According to r2SCAN meta-GGA, Nb<sub>2</sub>TlC (space group R-3m) has a cell volume per atom of 16.6 Å³/atom.
At the r2SCAN meta-GGA level, Ni<sub>4</sub>In<sub>3</sub>SnO<sub>12</sub> (space group R3) shows a cell volume per atom of 10.7 Å³/atom.
At the r²SCAN+rVV10 level, Sr<sub>5</sub>Bi<sub>2</sub>Te<sub>2</sub> (space group P2<sub>1</sub>) shows a cell volume per atom of 36.9 Å³/atom.
At the r2SCAN meta-GGA level, Pb<sub>2</sub>Lu<sub>2</sub>O<sub>7</sub> (space group Fd-3m) shows a cell volume per atom of 13.4 Å³/atom.
According to r²SCAN+rVV10, La<sub>5</sub>AsSe<sub>4</sub> (space group I4/mmm) has a cell volume per atom of 28.4 Å³/atom.
At the r2SCAN meta-GGA level, ScTiW<sub>2</sub> (space group Fm-3m) shows a cell volume per atom of 16.9 Å³/atom.
At the r2SCAN meta-GGA level, V6CoSi (space group Pm-3) shows a cell volume per atom of 12.6 Å³/atom.
At the r2SCAN meta-GGA level, CuAu<sub>6</sub>Ga<sub>2</sub> (space group P-62m) shows a cell volume per atom of 16.5 Å³/atom.
At the r2SCAN meta-GGA level, YAl4N5 (space group P63mc) shows a cell volume per atom of 11.5 Å³/atom.
According to r2SCAN meta-GGA, CoRuPd (space group R-3m) has a cell volume per atom of 13.2 Å³/atom.
At the HSE06 hybrid DFT level, Bi<sub>2</sub>O<sub>2</sub>Te (space group P-3m1) shows a cell volume per atom of 20.9 Å³/atom.
At the r²SCAN+rVV10 level, Bi<sub>3</sub>Sb<sub>2</sub>Cl<sub>15</sub> (space group Cc) shows a cell volume per atom of 26.3 Å³/atom.
According to r²SCAN+rVV10, Ra<sub>2</sub>Pt (space group R3m) has a cell volume per atom of 47.0 Å³/atom.
When Sc3RuC4 (Immm) is measured, the volume is 11.51 Å³/atom (293 K, diffraction). At the r2SCAN meta-GGA level, Sc3RuC4 (space group Immm) shows a cell volume per atom of 11.5 Å³/atom.
According to r²SCAN+rVV10, SrCa<sub>2</sub>GeI<sub>2</sub> (space group C2) has a cell volume per atom of 34.4 Å³/atom.
At the r²SCAN+rVV10 level, Zr<sub>2</sub>HTe (space group P4/nmm) shows a cell volume per atom of 18.9 Å³/atom.
At the r²SCAN+rVV10 level, BC<sub>35</sub>N<sub>2</sub> (space group Cm) shows a cell volume per atom of 8.9 Å³/atom.
At the r2SCAN meta-GGA level, Ag<sub>2</sub>HgGeSe<sub>2</sub>S<sub>2</sub> (space group Pc) shows a cell volume per atom of 24.7 Å³/atom.
At the r²SCAN+U level, Zn<sub>11</sub>Ni<sub>9</sub>Al<sub>2</sub>O<sub>22</sub>(OH)<sub>2</sub> (space group C2/m) shows a cell volume per atom of 9.3 Å³/atom.
At the r2SCAN meta-GGA level, CsBaBi<sub>2</sub>Ta<sub>3</sub>O<sub>12</sub> (space group R-3m) shows a cell volume per atom of 18.2 Å³/atom.
At the r2SCAN meta-GGA level, Ge2MoN4 (space group P-6m2) shows a cell volume per atom of 11.6 Å³/atom.
At the r2SCAN meta-GGA level, CIPS (CuInP2S6) (space group Cc) shows a cell volume per atom of 22.0 Å³/atom.
According to r2SCAN meta-GGA, HfCo<sub>3</sub> (space group Pm-3m) has a cell volume per atom of 12.7 Å³/atom.
In the lab, La3V2N6 (I4/mmm) shows a volume of 14.01 Å³/atom (diffraction). According to r2SCAN meta-GGA, La3V2N6 (space group I4/mmm) has a cell volume per atom of 13.8 Å³/atom.
At the r²SCAN+rVV10 level, RbY<sub>3</sub>S<sub>4</sub> (space group R-3m) shows a cell volume per atom of 23.7 Å³/atom.
According to r²SCAN+rVV10, Na2La2Th5 (space group P-3m1) has a cell volume per atom of 33.3 Å³/atom.
At the r2SCAN meta-GGA level, TiW<sub>2</sub>N<sub>3</sub> (space group R32) shows a cell volume per atom of 9.9 Å³/atom.
At the r2SCAN meta-GGA level, Zr<sub>10</sub>Te<sub>11</sub> (space group R3m) shows a cell volume per atom of 25.3 Å³/atom.
According to B3LYP, Ca<sub>15</sub>HfSn<sub>16</sub>O<sub>48</sub> (space group R3) has a cell volume per atom of 13.7 Å³/atom.
According to r2SCAN meta-GGA, Tl<sub>2</sub>SnO<sub>3</sub> (space group Cmcm) has a cell volume per atom of 18.5 Å³/atom.
At the r²SCAN+rVV10 level, ordered In<sub>0.75</sub>Ga<sub>0.25</sub>P (space group P-4m2) shows a cell volume per atom of 24.1 Å³/atom.
At the r²SCAN+U+rVV10 level, NiGa<sub>2</sub>O<sub>4</sub> (space group Imma) shows a cell volume per atom of 10.3 Å³/atom.